Simulation summary

| Compound | Space group | Case | Method | Remark | Result | measured |
|---|---|---|---|---|---|---|
| RbCdInCl<sub>6</sub> | P312 | - | DFT-r2SCAN | doubtful | direction-averaged hole mass m<sub>h</sub> (harmonic mean) 7.532 m_e | - |
| Na<sub>3</sub>In<sub>3</sub>SeS<sub>5</sub> | P31m | under 0.5 GPa pressure | PET-OMAD-S (machine-learned potential) | without LO-TO splitting | highest phonon wavenumber at q = 0 (without LO–TO splitting) 277 1/cm | - |
| L1₂-ordered Pt<sub>3</sub>Ag | - | - | EAM (force field) | - | V/N 15.1 Å³ per atom | volume 14.83 Å³/atom (diffraction) |
| HfZr<sub>2</sub>TiO<sub>8</sub> | I-42m | ε<sub>biax</sub> = +2% in the (001) plane | DFT-HSE06 | - | calculated band gap 5.12 eV | - |
| zirconium trisulfide | P2<sub>1</sub>/m | - | HISS+SOC | - | calculated band gap 2.39 eV | optical gap 2.17 eV (monoclinic, single crystal, optical transmission) |
| Rh2O3(II)-type indium oxide | - | - | DFT-r2SCAN | - | unit-cell edge length a 7.974 Å; unit-cell edge length b 5.516 Å; lattice parameter c 5.611 Å; volumetric mass density 7.471 g/cc; mean nearest-neighbour (NN) spacing 2.142 Å; shortest O–neighbor distance in the first coordination shell 2.135 Å | a = 7.929, b = 5.482, c = 5.59 Å (powder, on the paper's own axes); In2O3 (D5_3, Ia-3): density 7.179 g/cm³ |
| Ta<sub>2</sub>Nb<sub>2</sub>AsN<sub>3</sub> | Pmm2 | - | DFT-PBEsol | - | mean density of states in a window of roughly ±0.2 eV centred on E<sub>F</sub> 0.119 states/eV per atom; VRH shear modulus G 182.6 GPa; aggregate Young's modulus Y (VRH) 451.5 GPa; Poisson's ratio (Voigt–Reuss–Hill average) 0.236; polycrystalline longitudinal sound velocity 6.837 km s⁻¹; transverse acoustic velocity v<sub>T</sub> in polycrystalline form 4.017 km s⁻¹ | - |
| Ba2GaSbO6 | Fm-3m | - | r2SCAN+D3(BJ) | doubtful | static dielectric constant 17.8 | - |
| InAlMo2O8 | P-3m1 | -0.5% biaxial strain in the (0001) plane | TPSS | - | V/N 16.5 Å³ per atom | - |
| SrAu<sub>3</sub> | R-3m | - | DFT (LDA) | - | mean density of states in a window of roughly ±0.2 eV centred on E<sub>F</sub> 0.317 states/eV per atom; average electron speed at the Fermi level 7.727 10⁵ m/s | - |
| Hf<sub>2</sub>Zr<sub>2</sub>C | P4/mmm | - | DFT-r2SCAN | - | ħω_p (directional average) 3.627 eV; in-plane Drude plasma frequency 3.613 eV; bare c-axis plasma frequency ω<sub>p</sub>,c 3.656 eV; direction-averaged ρλ 12.43 10⁻¹⁶ Ω m²; basal-plane resistivity scaling figure of merit (ρ<sub>0λ</sub>) 12.77 10⁻¹⁶ Ω m²; ρλ along the c-axis 11.79 10⁻¹⁶ Ω m² | - |
| Ti<sub>4</sub>MoV<sub>3</sub>C<sub>4</sub> | R3m | - | DFT-PBEsol | doubtful: the cell is unstable against strain in DFT | second-order elastic constant C<sub>11</sub> 249.3 GPa; second-order elastic constant C<sub>12</sub> 179.0 GPa; second-order elastic constant C<sub>13</sub> 132.8 GPa; second-order elastic constant C<sub>33</sub> 307.1 GPa; second-order elastic constant C<sub>44</sub> -6.37 GPa | - |
| Cs<sub>2</sub>NaZnF<sub>6</sub> | Fm-3m | under 8 GPa pressure | HSEsol | doubtful: the average over energy may be far from the value at the Fermi level itself, and can even change the other way | mean density of states in a window of roughly ±0.2 eV centred on E<sub>F</sub> 0.800 states/eV per atom | - |
| CsRhSe<sub>2</sub> | P-3m1 | - | DFT-HSE06 | - | m<sub>e</sub>* 0.38 m_e | - |
| chalcopyrite magnesium silicon phosphide | I-42d | [100], [001] shear strain component = +0.75% | r2SCAN+D4 | - | direction-averaged optical dielectric constant 7.715; mean long-wavelength refractive index 2.778 | unstrained MgSiP2 (I-42d): electronic permittivity 7.622 (single crystal, along c, ellipsometry) |
| RbCl<sub>2</sub> | I4/mmm | - | PBEsol+D3(BJ) | - | V/N 30.5 Å³ per atom | - |
| zirconium monoxide | Fm-3m | in the ZrC lattice | DFT-HSE06 | without LO-TO splitting | highest phonon wavenumber at q = 0 (without LO–TO splitting) 319 1/cm | - |
| Ga2O3 | Pnnm | - | DFT-HSE06 | - | V/N 15.1 Å³ per atom | Ga2O3 (C2/m): volume 10.44 Å³/atom (273 K, diffraction) |
| CsNaLi<sub>2</sub>Te<sub>2</sub> | P4mm | - | DFT-PBEsol | - | mean long-wavelength refractive index 2.170 | - |
| Mo<sub>4</sub>S<sub>7</sub>Se | Cm | - | rVV10 | - | bulk modulus 56 GPa | - |
| Mg2Si2PAs3 | C2 | - | DFT-HSE06 | - | calculated band gap 1.86 eV | - |
| Rb<sub>2</sub>AuBr | R3m | - | sX-LDA | - | calculated band gap 2.39 eV | - |
| TiWS<sub>2</sub>Te<sub>2</sub> | P-6m2 | - | r2SCAN+rVV10+SOC | - | total magnetic moment per atom 0.02 μB/atom | - |
| magnesium titanate | C2/m | - | DFT-r2SCAN | doubtful | m<sub>e</sub>* 1.58 m_e | - |
| ZnC<sub>4</sub>H<sub>4</sub>S<sub>4</sub> | C2 | - | DFT-r2SCAN | - | V/N 16.8 Å³ per atom | - |
| Ra<sub>2</sub>MgSeO<sub>6</sub> | Fm-3m | - | DFT-PBEsol | - | Poisson's ratio (Voigt–Reuss–Hill average) 0.279; polycrystalline longitudinal sound velocity 5.007 km s⁻¹; transverse acoustic velocity v<sub>T</sub> in polycrystalline form 2.773 km s⁻¹; Debye temperature from elastic wave velocities 389.2 K | - |
| CaMgVI6 | P312 | +2% biaxial strain in the (0001) plane | HSE06+D3 | - | total magnetic moment per atom 0.33 μB/atom | - |
| GaAl<sub>4</sub>Sb<sub>3</sub>As<sub>2</sub> | R3m | - | DFT-PBEsol | - | lowest zone-centre optic mode frequency (negative when imaginary) 37.03 1/cm | - |
| Ta2Nb2GeSi | P4mm | - | HISS+SOC | - | calculated band gap 0.00 eV | - |
| ScLaSi<sub>2</sub> | Amm2 | - | DFT-HSE06 | - | mean density of states in a window of roughly ±0.2 eV centred on E<sub>F</sub> 0.579 states/eV per atom; average electron speed at the Fermi level 3.362 10⁵ m/s; VRH shear modulus G 49.09 GPa; aggregate Young's modulus Y (VRH) 123.0 GPa; Poisson's ratio (Voigt–Reuss–Hill average) 0.253; polycrystalline longitudinal sound velocity 5.740 km s⁻¹ | - |
| rock-salt zirconium nitride | Fm-3m | under uniaxial strain of +2.4% in the [001] direction, other dimensions fixed | DFT-r2SCAN | - | mean density of states in a window of roughly ±0.2 eV centred on E<sub>F</sub> 0.335 states/eV per atom; average electron speed at the Fermi level 10.05 10⁵ m/s; ħω_p (directional average) 8.750 eV; in-plane Drude plasma frequency 8.836 eV; bare c-axis plasma frequency ω<sub>p</sub>,c 8.573 eV; direction-averaged ρλ 6.790 10⁻¹⁶ Ω m² | ZrN (Fm-3m): plasma energy 8.07 eV (at room temperature, by spectroscopic ellipsometry, on an epitaxial film), plasma energy 8.08 eV (film, Drude-Lorentz fit to a published dielectric function), plasma energy 7.66 eV (film, 295 K, Drude-Lorentz fit to published optical spectra) |
| Si7C | P-4m2 | +0.5% biaxial strain in the (001) plane | WC | - | mean density of states in a window of roughly ±0.2 eV centred on E<sub>F</sub> 0.045 states/eV per atom | - |